Within GLLB-SC, monoclinic C<sub>2</sub>H<sub>12</sub>F<sub>6</sub>N<sub>6</sub>Ti in C2/m (at p = 8 GPa) is found to have a calculated energy gap of 4.29 eV.
tetragonal FeCoAl in I4mm (using the FeCoGa cell parameters) was studied in PBEsol, where its net magnetization equals 1.10 μ_B/atom.
Within r2SCAN, cubic LaMg<sub>5</sub> in F-43m is found to have a ΔH<sub>f</sub> of -0.03 eV atom⁻¹.
cinnabar-type HgSe in P3221 (at 0.5 GPa) was studied in r2SCAN+D3(BJ), where its volume strain ε<sub>V</sub> equals -1.962 %.
monoclinic Rh<sub>3</sub>Co<sub>4</sub>Ni in Pm was studied in SevenNet-l3i5 (machine-learned potential), where its lowest zone-center optical phonon frequency (negative if imaginary) equals 49.39 1/cm.
tetragonal Ag<sub>12</sub>NiIn<sub>3</sub> in P4/mmm (uniaxial strain ε = -2.4% along [001]) was studied in r2SCAN, where its mean atomic volume equals 17.6 A^3/atom.
BaCu2Se2 in Pnma (-1.5% biaxial strain in the (001) plane) was studied in LDA, where its E<sub>strained</sub> − E<sub>unstrained</sub> equals 3.977 meV/atom and its half-trace of the in-plane stress tensor (compression negative) equals -2.104 GPa.
SrSi4O9 in C2 was studied in BLYP (remark: doubtful), where its directional harmonic mean hole mass ⟨1/m<sub>h</sub>*⟩⁻¹ equals 2.362 m_0.
GaAl4As4Sb in Imm2 was studied in PBEsol, where its ΔH<sub>f</sub> equals -0.34 eV atom⁻¹.
Within PBEsol, tetragonal SrHfO<sub>3</sub> (uniaxial strain ε = -1.5% along [110]) is found to have a mean atomic volume of 13.3 A^3/atom.
When WSe2 (P63/mmc) at ambient pressure is measured, the volume is 20.15 Å³/atom (diffraction). Within GFN1-xTB (tight binding), trigonal WSe<sub>2</sub> in P-3m1 (at p = 8 GPa) is found to have a mean atomic volume of 16.6 A^3/atom.
monoclinic MgSn<sub>2</sub>PbTe<sub>4</sub> in P2/m was studied in BEEF-vdW, where its calculated energy gap equals 0.15 eV.
monoclinic Ba<sub>2</sub>Ir<sub>2</sub>Al<sub>7</sub>In in P2/m was studied in r2SCAN+D3(BJ) (remark: doubtful: it includes the strain energy of another functional's geometry), where its ΔH<sub>f</sub> equals -0.50 eV atom⁻¹.
BeCu2PbSe4 in Aem2 was studied in HSE06 (remark: doubtful: it includes the strain energy of another functional's geometry), where its ΔH<sub>f</sub> equals -0.42 eV atom⁻¹.
Ni3SbI3 in Pm (on the lattice of Zn3SbI3) was studied in r2SCAN, where its density of states within about 0.2 eV of the Fermi energy equals 0.693 states/eV per atom, its DOS spin polarization near E<sub>F</sub> equals -12.74 % and its maximum atom-resolved spin moment equals 1.183 μ_B.
Within PET-MAD-S 1.6 (machine-learned potential), tetragonal MoPt<sub>4</sub> in I4/m ((001) plane strained biaxially by +2.4%, remaining dimensions unchanged) is found to have an E<sub>strained</sub> − E<sub>unstrained</sub> of 27.38 meV/atom and a half-trace of the in-plane stress tensor (compression negative) of 11.44 GPa.
Within HSE06, monoclinic Tl<sub>2</sub>Cu<sub>2</sub>ZrSe<sub>4</sub> in C2/m is found to have a calculated direct gap E<sub>g</sub>,dir of 0.941 eV.
Within r2SCAN, tetragonal V<sub>6</sub>Ga<sub>2</sub>C in P4/mmm is found to have a mass density of 6.633 g cm⁻³, a mean nearest-neighbour distance of 2.263 Å, a length of lattice vector a of 4.052 Å, a c-axis lattice parameter of 6.969 Å and a mean radius of the first coordination shell around the vanadium site of 2.546 Å.
triclinic NaSeO<sub>4</sub> in P-1 was studied in PBEsol+D3 (remark: doubtful: it includes the strain energy of another functional's geometry), where its ΔH<sub>f</sub> equals -0.72 eV atom⁻¹.
tetragonal Fe<sub>5</sub>GaGe<sub>2</sub> in I4/mmm was studied in PBEsol, where its B<sub>0</sub> equals 230 GPa.
monoclinic Si<sub>2</sub>HCl<sub>5</sub> in P2<sub>1</sub>/c (at p = 1 GPa) was studied in r2SCAN+D3(BJ)-ATM, where its mean atomic volume equals 23.8 A^3/atom.
Hf4Ni3Au in Pm was studied in r2SCAN, where its mean atomic volume equals 17.0 A^3/atom.
Within HSE06, tetragonal WCr<sub>2</sub>PtC in P4/mmm (-0.5% biaxial strain parallel to (001)) is found to have a mean atomic volume of 12.8 A^3/atom.
monoclinic NaCd<sub>2</sub>InS<sub>4</sub> in Cm was studied in LDA, where its average electron effective mass equals 0.16 m_0.